formula, symmetry, system, functional, remark, result, experiment
CoPd5, R32, under biaxial strain of -1% in the (0001) plane, MEAM (force field), -, volume 13.8 Å³/atom, -
TaCoNi2, P4/mmm, -, r2SCAN, -, volume 11.9 Å³/atom, -
CoPd2, Immm, +0.75% biaxial strain in the (001) plane, PBEsol, -, longest distance from Co to its first shell of neighbours 2.710 Å; strain normal to the (001) plane -0.679 %, -
C24H12Cl4N4O2S8, P-1, at 1.5 GPa, BEEF-vdW, -, density of states within about 0.4 eV of the Fermi level 0.075 states/eV per atom, -
HgN3 (mercurous azide), P21/c, at 2 GPa, HSE06+D3, doubtful: two programs disagree under rev-vdW-DF2, calculated band gap 3.18 eV, -
CaBi2TiO6, R3, -, HSE06, doubtful: it includes the strain energy of another functional's geometry, formation energy -2.17 eV/atom, -
AuIn2, Pnma, "-3% biaxial strain in the (001) plane, other dimensions held", r2SCAN, -, mean distance to the nearest neighbour 2.786 Å; shortest distance from Au to its first shell of neighbours 2.713 Å; longest distance from Au to its first shell of neighbours 3.076 Å, -
In5GaAlP7, R3m, +1.2% biaxial strain in the (0001) plane, HSE06, -, calculated band gap 1.37 eV, -
MgSn2I6, C2/m, -, r2SCAN+rVV10, -, formation energy -1.01 eV/atom, -
Sr2Ir4CuSb3, P-4m2, -, PBEsol, -, volume 20.5 Å³/atom, -
C9H3BCl4F2N2, P-1, at 3 GPa, r2SCAN+D3(BJ), -, hole mass (harmonic mean over directions) 1.946 m_e, -
Cd2SeTe, P3m1, -, SG4, -, elastic constant C33 72.94 GPa; elastic constant C44 11.21 GPa; Poisson's ratio (Hill average) 0.366; longitudinal speed of sound in a polycrystal 3.314 km/s; transverse speed of sound in a polycrystal 1.525 km/s; elastic Debye temperature 162.5 K, -
Mg4Sn3GeP8, P1, -, PET-MAD-S 1.6 (machine-learned potential), without LO-TO splitting, highest zone-center phonon 363 cm-1, -
Ba3Sc2Cu2O5S2, I4/mmm, under biaxial strain of +1% in the (110) plane, MACE-MPA-0 (machine-learned potential), -, volume 17.3 Å³/atom, -
CoSnCl6, R-3, -, r2SCAN, -, elastic constant C44 28.09 GPa; largest spin moment on one atom 2.619 μB; Poisson's ratio (Hill average) 0.222; longitudinal speed of sound in a polycrystal 4.226 km/s; transverse speed of sound in a polycrystal 2.525 km/s; elastic Debye temperature 293.5 K, -
Cr4TiC5, R-3m, -, r2SCAN+rVV10, -, magnetic moment 0.72 μB/atom, -
Sn2SSe3, Pmm2, -, vdW-DF-C09, doubtful: it includes the strain energy of another functional's geometry, formation energy -0.26 eV/atom, -
MnNiV2O7, C2, -4.5% uniaxial deformation along [001], r2SCAN, not the ground state, "largest spin moment on one atom 4.193 μB; energy relative to the unstrained cell 8.811 meV/atom; uniaxial stress, positive in tension -4.888 GPa", -
Ta3Nb4Co6, R-3m, -, r2SCAN, -, volume 14.1 Å³/atom, -
Mg2TiSiN4, Pmc21, -, LDA, -, calculated band gap 2.25 eV, -
CsNaOsO4, I-4, "+2% strain along [001], no Poisson relaxation", HSE06, -, "calculated smallest direct gap 2.460 eV; energy relative to the unstrained cell 0.714 meV/atom; uniaxial stress, positive in tension 0.474 GPa", -
Al2B3P4As, R3m, -, PBEsol, doubtful: the gap is so narrow that the bands may be inverted, electron effective mass 0.37 m_e, -
Li5PO, P4/mmm, -, PBEsol, doubtful: the cell is unstable against strain in DFT, elastic constant C11 125.9 GPa; elastic constant C12 17.75 GPa; elastic constant C13 26.28 GPa; elastic constant C33 100.9 GPa; elastic constant C44 -13.69 GPa, -
α-mercury sulfide, -, at 2 GPa, PET-OMAD-S+D3(BJ) (machine-learned potential), -, volume 20.6 Å³/atom, HgS (P3221) at ambient pressure: volume = 23.55 Å³/atom (diffraction)
Ba2Cu2NiO2Se2, I4/mmm, -, PBEsol, -, density 6.832 g/cm³; mean distance to the nearest neighbour 2.341 Å; lattice constant a 3.941 Å; lattice constant c 20.36 Å; mean distance from the Ni site to its 4 nearest neighbours 1.970 Å, "a = 4.113, c = 19.445 Å (powder XRD)"
hexagonal nickel nitride, -, under biaxial strain of +1% in the (10-10) plane, HISS, -, volume 9.6 Å³/atom, -
MgCd6S7, R3m, "under biaxial strain of +1.5% in the (0001) plane, other dimensions fixed", r2SCAN, -, "hole mass (harmonic mean over directions) 0.457 m_e; energy relative to the unstrained cell 4.096 meV/atom; mean in-plane stress, positive in tension 1.969 GPa", -
LaInSe2, Pm, -, optB88-vdW, -, formation energy -1.47 eV/atom, -
Na4Cu2PSb, Amm2, -, PBEsol, -, density 3.563 g/cm³; mean distance to the nearest neighbour 2.649 Å; lattice constant a 5.316 Å; lattice constant b 8.982 Å; lattice constant c 7.258 Å; mean distance from the Na site to its 15 nearest neighbours 3.350 Å, -
Cd3SbCl3, Pm, -, PBEsol, -, transverse speed of sound in a polycrystal 1.170 km/s; elastic Debye temperature 120.7 K, -
Ti6Nb3FeRu2, Cmmm, -, r2SCAN, -, calculated band gap 0.00 eV, -
Co3Cu3Sn2, Pmmm, +2% uniaxial deformation along [010], PBEsol, -, lattice constant a 3.756 Å; lattice constant b 3.856 Å; lattice constant c 7.150 Å; density 9.698 g/cm³; mean distance to the nearest neighbour 2.587 Å; shortest distance from Sn to its first shell of neighbours 2.596 Å, -